compound & symmetry & functional & result & lab value \\
\hline
SrAuSi$_3$ & I4mm & HISS+SOC & theoretical E$_{gap}$ 0.00 eV & band gap = 0 eV (a metal, no gap) \\
Ru2GeSi & Fm-3m & MS2 & heat of formation -0.46 eV per atom & - \\
Zr4MoPd & P4/mmm & DFT (r2SCAN) & volume per atom 19.9 Å³/atom & - \\
beta-GaS & - & r²SCAN+D3(BJ) & volume per atom 21.5 Å³/atom & volume = 21.57 Å³/atom (diffraction) \\